Calculated properties

At the mBEEF level, NbIrCo2 (Amm2, No. 38) shows an electronic DOS in a window of about ±0.2 eV centered on the Fermi energy of 0.724 states/eV per atom.

According to GGA-PBEsol, Nb3MoRu2 (P4/mmm, No. 123) (+2% isotropic strain within the (001) plane) has a calculated band gap E_g of 0.00 eV.

At the r²SCAN level, Ti5Pb3 (P63/mcm, No. 193) (uniaxial strain ∥ [0001]: +1.2%) shows a mean transverse strain ε_trans of -0.186 %.

According to HSE12, Ca2CoNi3 (C2/m, No. 12) (uniaxial strain ∥ [010]: +2.4%) has an electronic DOS in a window of about ±0.4 eV centered on the Fermi energy of 0.246 states/eV per atom, a spin polarization near E_F of -3.17 % and a largest single-site spin moment (m_max) of 1.874 μB.

In the lab, LaTaN2O (alloy, Imma) shows a band gap of 2.0 eV (optical measurement). At the rSCAN level, LaTaN2O (P4mm) shows a calculated minimum direct energy gap of 1.126 eV.

At the mBEEF level, Mo2Au (I4/mmm, No. 139) (P = 20 GPa) shows an electronic DOS in a window of about ±0.2 eV centered on the Fermi energy of 0.613 states/eV per atom and a mean Fermi velocity ⟨v_F⟩ of 6.239 10⁵ m/s.

According to SevenNet-l3i5+D3(BJ) (machine-learned potential), K2Cu2TiSe4 (C222, No. 21) has a formation enthalpy of -0.96 eV atom⁻¹.

At the GGA-PBEsol level, Cd2MgSSe2 (P-3m1) (remark: without LO-TO splitting) shows an ω_max(Γ) of 284 1/cm.

According to r²SCAN, Co3Si (P63/mmc, No. 194) (uniaxial strain ∥ [1-100]: +1.5%) has an electronic DOS in a window of about ±0.2 eV centered on the Fermi energy of 0.925 states/eV per atom, a total energy per atom referenced to zero strain of 2.735 meV per atom and a uniaxial stress σ (positive in tension) of 5.666 GPa.

At the GGA-PBEsol level, Tl5Br4I (C2/m, No. 12) shows a formation enthalpy of -0.86 eV atom⁻¹.

At the r²SCAN level, CoSn (P21/c, No. 14) shows an atomic volume of 15.3 Å^3/atom.

According to GGA-PBEsol, Cd3BeSSe3 (P3m1, No. 156) (remark: without LO-TO splitting) has an ω_max(Γ) of 527 1/cm.